Simulation summary

| Crystal | Symmetry | Case | Theory | Volume [Å³ per atom] | expt. |
|---|---|---|---|---|---|
| TaPd₇ | Fm-3m, cubic | - | DFT (PBEsol) | 14.7 | - |
| body-centered cubic molybdenum | - | +1.2% uniaxial strain along [001] | r²SCAN+rVV10 | 15.7 | unstrained Mo (Im-3m): volume 15.59 Å³/atom (diffraction) |